Ga4Al4Sb5As3 in P3m1, -2.25% biaxial strain in the (11-20) plane by r2SCAN → lattice constant a 4.160 Å, lattice constant c 27.18 Å, density 4.885 g/cm³, mean distance to the nearest neighbour 2.528 Å, shortest distance from As to its first shell of neighbours 2.438 Å, longest distance from As to its first shell of neighbours 2.542 Å
A15 Mo3Pt in No. 223, external pressure of 10 GPa by r2SCAN → lattice constant a 4.936 Å, density 13.34 g/cm³, mean distance to the nearest neighbour 2.541 Å, shortest distance from Pt to its first shell of neighbours 2.759 Å, longest distance from Pt to its first shell of neighbours 2.759 Å, change in volume -3.246 % [lab value: Mo3Pt (Pm-3n) at ambient pressure: a = 4.987 Å (diffraction)]
As4Te3 in No. 166 by r2SCAN+D3(BJ) → lattice constant a 3.966 Å, lattice constant c 79.48 Å, density 6.280 g/cm³, mean distance to the nearest neighbour 2.765 Å, shortest distance from As to its first shell of neighbours 2.594 Å, longest distance from As to its first shell of neighbours 2.962 Å
Al2Ga2Lu in No. 139 by r2SCAN → lattice constant a 4.059 Å, density 6.677 g/cm³, mean distance to the nearest neighbour 2.612 Å, shortest distance from Ga to its first shell of neighbours 2.404 Å, longest distance from Ga to its first shell of neighbours 2.571 Å
S2SeTeZn4 in No. 6, -0.8% (001) biaxial strain by HSE06 → lattice constant a 6.529 Å, lattice constant b 3.979 Å, lattice constant c 6.988 Å, density 4.868 g/cm³, mean distance to the nearest neighbour 2.395 Å, shortest distance from Se to its first shell of neighbours 2.419 Å
InN2Sc in No. 164, P-3m1 ordering, 50% unlike pairs by HSE06 → lattice constant a 3.727 Å, lattice constant c 9.284 Å, density 5.585 g/cm³, mean distance to the nearest neighbour 2.152 Å
CdGePAs in I212121 by r2SCAN → lattice constant a 5.825 Å, lattice constant b 5.908 Å, lattice constant c 11.08 Å, density 5.067 g/cm³, mean distance to the nearest neighbour 2.429 Å
HfPd8 in I4/mmm by r2SCAN → lattice constant a 8.361 Å, lattice constant c 3.946 Å, density 12.40 g/cm³, mean distance to the nearest neighbour 2.776 Å
CoNi5Pd3Pt in No. 6, +3% (001) biaxial strain by PBEsol → lattice constant a 6.531 Å, lattice constant b 2.708 Å, lattice constant c 7.307 Å, density 11.40 g/cm³, mean distance to the nearest neighbour 2.510 Å, shortest distance from Ni to its first shell of neighbours 2.440 Å
BrCsFeI2 in No. 12, all spins aligned parallel by PBEsol → lattice constant a 12.57 Å, lattice constant b 9.934 Å, lattice constant c 6.379 Å, density 4.372 g/cm³, mean distance to the nearest neighbour 2.743 Å
CoFe2Mn in No. 123, under uniaxial strain of +1.5% in the [001] direction by PBEsol → lattice constant a 2.750 Å, lattice constant c 5.727 Å, density 8.648 g/cm³, mean distance to the nearest neighbour 2.413 Å, shortest distance from Co to its first shell of neighbours 2.419 Å, longest distance from Co to its first shell of neighbours 2.419 Å
SnTi2 in No. 194, under uniaxial strain of -1.5% in the [11-20] direction by r2SCAN → lattice constant a 4.737 Å, lattice constant c 5.630 Å, density 6.582 g/cm³, mean distance to the nearest neighbour 2.749 Å, shortest distance from Sn to its first shell of neighbours 2.716 Å, longest distance from Sn to its first shell of neighbours 3.091 Å [lab value: unstrained SnTi2 (hP6, P63/mmc): a = 4.65 Å]